DFT results

With r2SCAN+rVV10, we obtain for kusachiite (bismuth cuprate) an atomic volume of 14.7 A^3/atom. When it is measured, the volume is 15.03 Å³/atom (290 K, diffraction).
Calculations on monoclinic K4(CO3)(O2) (No. 4) with DFT (r2SCAN) yield an atomic volume of 17.0 A^3/atom.
With DFT (r2SCAN), we obtain for K2O (P21/c) an atomic volume of 22.2 A^3/atom. In experiments on K2O (Fm-3m), the volume is 22.22 Å³/atom (diffraction).
Calculations on trigonal CuGeI3 (No. 156) with r2SCAN+D4 yield an atomic volume of 32.5 A^3/atom.
Calculations on tetragonal NbAl2 (No. 141) with DFT (r2SCAN) yield an atomic volume of 16.1 A^3/atom.
With DFT (r2SCAN), we obtain for YAg2 (I4/mmm) an atomic volume of 21.2 A^3/atom.
With r2SCAN+U+rVV10, we obtain for NiSO4·H2O (C2/c) an atomic volume of 9.4 A^3/atom. Measurements on it find a volume of 9.50 Å³/atom (diffraction).
With r2SCAN+rVV10, we obtain for monoclinic BaMoO3(SeO3) (No. 14) an atomic volume of 14.6 A^3/atom.
With r2SCAN+rVV10, we obtain for orthorhombic Ag2BaSnSe4 (No. 23) an atomic volume of 27.8 A^3/atom. Measurements on it find a volume of 27.81 Å³/atom (298 K, diffraction).
Calculations on tetragonal Al2W2O9 (No. 87) with DFT (r2SCAN) yield an atomic volume of 20.4 A^3/atom.
With DFT (r2SCAN), we obtain for tetragonal CsBaRuO4 (No. 129) an atomic volume of 16.5 A^3/atom.
With DFT (PBE), we obtain for Ba2RhCuGe2 (P21) an atomic volume of 25.8 A^3/atom.